Simulation summary

With r2SCAN+rVV10, we obtain for Ba$_{2}$Mn$_{2}$BeAs$_{2}$Te$_{2}$ (space group P$\bar{4}$m2, No. 115) a cell volume per atom of 25.9 Å3/atom. With r2SCAN+rVV10, we obtain for ZrMnP2S (space group Pbcm) a cell volume per atom of 17.2 Å3/atom. Calculations on Mn$_{4}$NiIr (space group P4/mmm, No. 123) with r²SCAN yield a cell volume per atom of 13.5 Å3/atom. Calculations on NaCoTaO$_{4}$ (space group P4$_{1}$22, No. 91) with r2SCAN+U yield a cell volume per atom of 12.1 Å3/atom. Calculations on AgPtAuO$_{2}$ (space group P3m1, No. 156) with r²SCAN yield a cell volume per atom of 14.9 Å3/atom. With r2SCAN+rVV10, we obtain for Al$_{2}$SeF$_{4}$ (space group Cmmm, No. 65) a cell volume per atom of 13.3 Å3/atom. Calculations on MnPdZn (space group P4/mmm, No. 123) with r²SCAN yield a cell volume per atom of 14.3 Å3/atom. Calculations on barium zirconium borate (space group R$\bar{3}$c, No. 167) with r2SCAN+rVV10 yield a cell volume per atom of 13.0 Å3/atom. Measurements on BaZr(BO3)2 (R3c) find a volume of 13.07 Å³/atom (diffraction). Calculations on CoPt2IrTe6 (space group R3m) with r2SCAN+rVV10 yield a cell volume per atom of 23.2 Å3/atom. With r²SCAN, we obtain for Sc$_{3}$MgSi (space group Cmce, No. 64) a cell volume per atom of 22.3 Å3/atom. With BEEF-vdW, we obtain for PdPtZn$_{2}$ (space group I4/mmm, No. 139) a cell volume per atom of 14.8 Å3/atom. Calculations on YNiInO$_{5}$ (space group Pbam, No. 55) (spin polarization neglected) with r2SCAN+U yield a cell volume per atom of 11.7 Å3/atom. Calculations on PrCd3O5 (space group P-6m2) with r²SCAN yield a cell volume per atom of 16.1 Å3/atom. Calculations on Sn$_{2}$IrO$_{6}$ (space group P2$_{1}$/c, No. 14) with r2SCAN+rVV10 yield a cell volume per atom of 11.5 Å3/atom. Calculations on Fe$_{2}$CuGe (space group P6$_{3}$/mcm, No. 193) with r²SCAN yield a cell volume per atom of 12.4 Å3/atom. With r2SCAN+U+rVV10, we obtain for MoSeF$_{7}$ (space group P$\bar{1}$, No. 2) a cell volume per atom of 15.4 Å3/atom. Calculations on MgNiAl$_{5}$ (space group P2/m, No. 10) with r²SCAN yield a cell volume per atom of 16.1 Å3/atom. Calculations on CoPd$_{2}$ZrO$_{6}$ (space group Imma, No. 74) with r2SCAN+U yield a cell volume per atom of 11.8 Å3/atom. Calculations on ScGaSiO$_{5}$ (space group P$\bar{1}$, No. 2) with r²SCAN yield a cell volume per atom of 10.8 Å3/atom. With r2SCAN+rVV10, we obtain for PtSnIrS5 (space group P-1) a cell volume per atom of 20.8 Å3/atom. With r2SCAN+rVV10, we obtain for NiCu$_{4}$P$_{2}$ (space group I4/m, No. 87) a cell volume per atom of 13.1 Å3/atom. Calculations on Ca$_{2}$Ga(CN$_{2}$)$_{2}$N (space group Pm, No. 6) with r²SCAN yield a cell volume per atom of 13.3 Å3/atom. Calculations on CrSnF$_{7}$ (space group Cmme, No. 67) with r2SCAN+U+rVV10 yield a cell volume per atom of 11.5 Å3/atom. With r²SCAN, we obtain for Nb$_{5}$Ru$_{4}$B (space group P2$_{1}$/m, No. 11) a cell volume per atom of 14.9 Å3/atom.